{"compound": "NiZrO3", "space_group": "R-3", "method": "rigid-ion Morse (force field)", "bulk modulus B_0 [GPa]": 162}
{"compound": "Tl6SiGeF14", "space_group": "Cmmm", "system": "pressurized to 1.5 GPa", "method": "revPBE", "remark": "doubtful", "directional harmonic mean hole mass ⟨1/m_h*⟩⁻¹ [mₑ]": 1.135}
{"compound": "ZrTa2TiSi4", "space_group": "Pmmm", "system": "at 6 GPa", "method": "DFT (PBE)", "DOS within ~0.2 eV of E_F [states/eV per atom]": 0.484}
{"compound": "Pd3Ni5", "space_group": "Pm", "system": "+1.2% (001) biaxial strain", "method": "SevenNet-0 (machine-learned potential)", "strain energy per atom [meV per atom]": 3.022, "avg. in-plane stress (+ = tension) [GPa]": 3.291}
{"compound": "ZrNiGe2Si2", "space_group": "F222", "method": "DFT (LDA)", "DOS within ~0.2 eV of E_F [states/eV per atom]": 0.556}
{"compound": "In2O3", "space_group": "P-3m1", "method": "GW (G₀W₀@PBE)", "theoretical band-gap energy [eV]": 1.29, "observed": "In2O3 (Ia-3): optical gap = 3.75 eV (direct, undoped)"}
{"compound": "BaRhAgAs2", "space_group": "I-4m2", "system": "-1.5% (001) biaxial strain", "method": "DFT (PBE)", "unit-cell parameter a [angstrom]": 4.363, "unit-cell parameter c [angstrom]": 12.02, "density ρ [g/cm^3]": 7.225, "average nearest-neighbor distance [angstrom]": 2.756, "minimum first-shell coordination distance d_min of As [angstrom]": 2.571, "maximum first-shell bond length around arsenic [angstrom]": 2.571}
{"compound": "In2Ga3Al3N8", "space_group": "Pm", "system": "Pm order with 67% unlike pairs", "method": "DFT (r2SCAN)", "configurational energy relative to the ordered Pm structure containing 60% unlike pairs [meV per atom]": -0.760}
{"compound": "SiGe", "space_group": "R-3m", "method": "DFT (PBEsol)", "volume per atom [Å3/atom]": 21.3}
{"compound": "TlVCGe", "space_group": "R3m", "method": "DFT (PBEsol)", "volume per atom [Å3/atom]": 19.6}
{"compound": "moganite (SiO2)", "space_group": "C2/c", "system": "+1% uniaxial strain along [001]", "method": "non-SCC DFTB (tight binding)", "volume per atom [Å3/atom]": 12.7, "observed": "unstrained SiO2 (C2/c): volume = 12.67 Å³/atom (298 K, diffraction)"}
{"compound": "PtTe2", "system": "nanosheet", "method": "DFT (PBEsol)", "softest optical mode frequency at q = 0 (negative if unstable) [cm-1]": 131.6}